HSE06+D3(BJ) run on Hg3Sb2AsP3 (#157) (remark: doubtful: it relaxed to a cell whose proportions differ from the given one's by over 8%) finished: electronic DOS in a window of about ±0.4 eV centered on the Fermi energy = 0.164 states/eV per atom, highest zone-center phonon frequency of the computed cell = 378.6 cm⁻¹
PBEsol run on wurtsalt ZnZrN2 finished: mean high-frequency relative permittivity = 8.906, static refractive index n(0) averaged over directions = 2.984, refractive index difference n_e − n_o = -0.310
EV93 run on barium gold nitride Ba2AuN (#166) finished: CBM effective mass = 0.30 m0
PBEsol run on rubidium sodium cadmium telluride RbNaCdTe2 (#119) (remark: doubtful) finished: total (electronic + ionic) dielectric constant = 13.7
PET-OMAD-S (machine-learned potential) run on MgCd2Se3 (Cmc21), +2% biaxial strain in the (001) plane finished: volume per atom = 28.1 Å3/atom
TPSSh run on aluminum telluride Al2Te3 (#9), under 0.5 GPa pressure finished: computed E_g^dir = 2.220 eV; vs experimental value: Al2Te3 (hexagonal, P63mc) at ambient pressure: band gap = 2.3 eV
PET-OMAD-S (machine-learned potential) run on Sn2GePb5 (#35), ε_biax = +3% in the (001) plane, all other strains zero (remark: without LO-TO splitting) finished: highest phonon wavenumber at q = 0 (without LO–TO splitting) = 167 cm⁻¹
HSE06 run on indium aluminum gallium nitride InAl3Ga2N6 (#8), (001) biaxial strain, ε = -1.5% finished: computed energy gap = 3.84 eV
PBEsol run on SiGe9 (I-4m2), -1.6% uniaxial strain along [110] finished: volume per atom = 22.3 Å3/atom
optB86b-vdW run on Ti6Nb3NiPd2 (Cmmm), +3.38% shear strain between [100] and [001] finished: electronic DOS in a window of about ±0.4 eV centered on the Fermi energy = 1.069 states/eV per atom
rVV10 run on zirconium tin platinum sulfide ZrSnPtS6 (#8) finished: E_form = -0.86 eV/atom
PBEsol+D3(BJ) run on N (P63/mmc), at 0.5 GPa (remark: without LO-TO splitting) finished: highest phonon wavenumber at q = 0 (without LO–TO splitting) = 2372 cm⁻¹; vs experimental value: N2 (Pa-3) at ambient pressure: highest zone-centre phonon = 2328 cm⁻¹ (Raman)
r2SCAN run on Be4SeO7 (#216) finished: CBM effective mass = 0.29 m0
PBEsol run on MgInAlTe4 (I-4), +2% uniaxial strain along [100] finished: lowest zone-center optical phonon frequency (negative if imaginary) = 51.10 cm⁻¹, mean high-frequency relative permittivity = 8.464, static refractive index n(0) averaged over directions = 2.909
N12 run on intermetallic CoGaSn (#216) (remark: without LO-TO splitting) finished: highest phonon wavenumber at q = 0 (without LO–TO splitting) = 215 cm⁻¹
LDA run on sodium cadmium indium sulfide NaCd2InS4 (#121) finished: volume per atom = 24.7 Å3/atom
LDA run on intermetallic Mg2YRu2 (#139) finished: magnetic moment = 0.01 μB/atom
PBEsol run on AuBiOSe (#67) finished: bulk elastic modulus = 87 GPa
PBEsol+DMFT run on intermetallic RhCu5 (#123) finished: largest long-lived d-shell local moment in the paramagnetic state = 0.201 μ_B, largest equal-time local magnetic moment of any d shell = 1.185 μ_B, QP mass enhancement = 1.174
SOGGA run on CaMgScIn (F-43m) finished: E_form = -0.27 eV/atom
r2SCAN run on B2 CoTi (Pm-3m) finished: magnetic moment = 0.45 μB/atom
PBEsol run on beryllium mercury zinc telluride Be2HgZnTe4 (#8) finished: E_form = -0.25 eV/atom
PBEsol run on intermetallic InGa2 (#166) finished: intrinsic resistivity at 300 K = 15.0 uOhm cm
PBEsol run on intermetallic NiPtAl2 (#119), in the NiCuAl2 lattice finished: electronic DOS in a window of about ±0.2 eV centered on the Fermi energy = 0.244 states/eV per atom, avg. Fermi velocity v_F = 7.702 10⁵ m/s, maximum local spin moment = 0.000 μ_B